r2SCAN meta-GGA gives TiMg in R3̄m a formation energy from the elements of 0.2 eV per atom. DFT (PBEsol) predicts that Zn₅Se₂Te₃ in R3m (ε_biax = -2.4% in the (0001) plane) has a strain component in the direction normal to (0001) of 1.579 %. PBE+D4 gives NaCaIn3P4 in P-43m a cell volume per atom of 26 A^3/atom. DFT (PBE) gives WMn in Cmmm ([100], [001] shear strain component = +3.38%) a net spin moment of 0.7 μ_B/atom. SevenNet-l3i5 (machine-learned potential) gives ScInAlN₃ in C2/m (ε_biax = -3.6% in the (100) plane) an E_strained − E_unstrained of 30.01 meV atom⁻¹ and a mean in-plane stress (negative in compression) of -12.69 GPa. SevenNet-0 (machine-learned potential) gives Cd₄S₂TeSe in Amm2 a bulk modulus B_0 of 43 GPa. DFT (PBE) predicts that Li₃N in P6/mmm (ε_biax = +1% in the (0001) plane) has a unit-cell parameter a of 3.671 angstrom, a lattice constant c of 3.861 angstrom, a crystal density of 1.284 g cm⁻³, a mean nearest-neighbor separation of 2.025 angstrom, a distance from lithium to the closest atom in its first coordination shell of 1.930 angstrom and a maximum distance from Li to its first-shell neighbors of 2.119 angstrom. Experiment gives unstrained Li3N (hexagonal, P6/mmm) a density of 1.27 g/cm³ (298 K). Experiment gives unstrained Li3N (α, P6/mmm) a = 3.648, c = 3.875 Å. DFT (PBE) predicts that Ba2NbSnO6 in P4/mmm (on the lattice of Pb2NbSnO6) has a mean nearest-neighbor separation of 2.210 angstrom and a ⟨d⟩ from the Ba site to its 12 NNs of 2.924 angstrom. PET-OMat-S (machine-learned potential) gives zinc-blende HfC a G_Hill of 47.67 GPa, a VRH-averaged elastic modulus E of 129.6 GPa, an elastic modulus C11 of 194.6 GPa, an elastic modulus C12 of 133.1 GPa and an elastic modulus C44 of 64.00 GPa. As measured, HfC (B1 NaCl, Fm-3m) has a shear modulus of 195 GPa (298 K) and a Young's modulus of 461 GPa (298 K). DFT (PBEsol) predicts that cubic LaH₃ has a cell volume per atom of 10 A^3/atom. DFT (PBEsol) gives Ga3As2N in Cc a cell volume per atom of 18 A^3/atom. PET-OMat-S (machine-learned potential) gives HfVN₂ in P6̄ a bulk modulus B_0 of 247 GPa. DFT (PBE) predicts that CoF₃ in R3̄c (remark: doubtful) has a mean nearest-neighbor separation of 1.893 angstrom, a unit-cell parameter a of 5.022 angstrom, a lattice constant c of 13.02 angstrom and a ⟨d⟩ from the Co site to its 6 NNs of 1.893 angstrom. In the lab, it shows a = 5.07, c = 13.3 Å (D0_12). r2SCAN meta-GGA gives CoSO4 in Cmcm (spins ferromagnetic) a cell volume per atom of 11 A^3/atom. Experimentally, CoSO4 (Pnma) has a volume of 11.45 Å³/atom (diffraction). LAK gives Sn4Se5S3 in Cm (+2% biaxial strain in the (010) plane) (remark: doubtful) a hole effective mass m_h* harmonically averaged over directions of 0.690 m_0. DFT (PBEsol) predicts that Co₆PtNi in P6̄m2 (ε_[112̄0] = +2%, uniaxial) has a cell volume per atom of 11 A^3/atom. PET-OMAD-S (machine-learned potential) predicts that Sc₄In₃N₇ in R3̄m (R3̄m-type order, 43% pairs of dissimilar atoms) has a formation energy from the elements of -1.1 eV per atom. DFT (PBEsol) predicts that Al₂ScInN₄ in P2/m has a cell volume per atom of 10 A^3/atom. MACE-MPA-0 (machine-learned potential) predicts that 4H-Ge in P6₃/mmc (+2.25% equibiaxial strain in (101̄0), other strain components zero) has a min. optical phonon freq. at Γ (imag. as negative) of 55.48 cm⁻¹. DFT (PBEsol) gives TiMoN2 in R-3m a density of states within about 0.2 eV of the Fermi energy of 0.533 states/eV per atom and an average Fermi velocity of 5.405 10⁵ m/s. DFT (PBEsol) predicts that hexagonal Y₂O₃ in P3̄m1 has a cell volume per atom of 13 A^3/atom. In experiments on Y2O3 (Ia-3), the volume is 15.07 Å³/atom (298 K, diffraction). PET-OMAD-S (machine-learned potential) gives CaPbS₂ in P4/mmm an elastic modulus C44 of 19.30 GPa, a Voigt-Reuss-Hill Poisson ratio ν_VRH of 0.266, an isotropic aggregate V_P of 4.293 km s⁻¹, a polycrystalline shear wave velocity of 2.424 km s⁻¹ and a θ_D from the mean sound velocity of 277.3 K. r2SCAN meta-GGA predicts that Pb₄Te₃Se in R3m has a G_Hill of 20.74 GPa, a VRH-averaged elastic modulus E of 52.09 GPa, an elastic modulus C11 of 65.77 GPa, an elastic modulus C12 of 18.78 GPa and an elastic modulus C13 of 26.60 GPa. DFT-LDA predicts that BP in P6̄m2 (ε_biax = -1% in the (0001) plane) has a min. optical phonon freq. at Γ (imag. as negative) of 41.02 cm⁻¹. r2SCAN meta-GGA predicts that Ba2PrSbO6 in Fm-3m (+2.4% biaxial strain in the (110) plane) has a largest atomic spin magnetic moment of 1.811 Bohr magnetons. r2SCAN meta-GGA gives VCoSi in F-43m (+2% biaxial strain in the (001) plane) a min. optical phonon freq. at Γ (imag. as negative) of 283.4 cm⁻¹. DFT (PBEsol) gives BiAlO₃ in Cm a crystal density of 7.314 g cm⁻³, a mean nearest-neighbor separation of 1.953 angstrom, a unit-cell parameter a of 11.75 angstrom, a cell length b of 3.535 angstrom, a lattice constant c of 7.450 angstrom and an interaxial angle β in the conventional cell of 123.6 °. As measured, BiAlO3 (perovskite, R3c) has a density of 8.201 g/cm³ (from unit-cell volume). DFT-LDA predicts that Ni₃Sn₄ in C2/m (pressure: 1.5 GPa) has a density of states within about 0.2 eV of the Fermi energy of 0.390 states/eV per atom. DFT (PBE) predicts that In2AlP2Sb in Imm2 has a CBM effective mass of 0.06 m_0. DFT (PBEsol) predicts that AlTaO₄ in Cmc2₁ (ε_biax = -0.75% in the (001) plane) (remark: doubtful) has a CBM effective mass of 2.15 m_0. DFT (PBEsol) gives CoAl in Pm3̄m (cell parameters taken from CoSi) (remark: without LO-TO splitting) a highest phonon wavenumber at q = 0 (without LO–TO splitting) of 388 cm⁻¹. DFT (PBE) gives antiperovskite Fe₃RhN a cell volume per atom of 11 A^3/atom.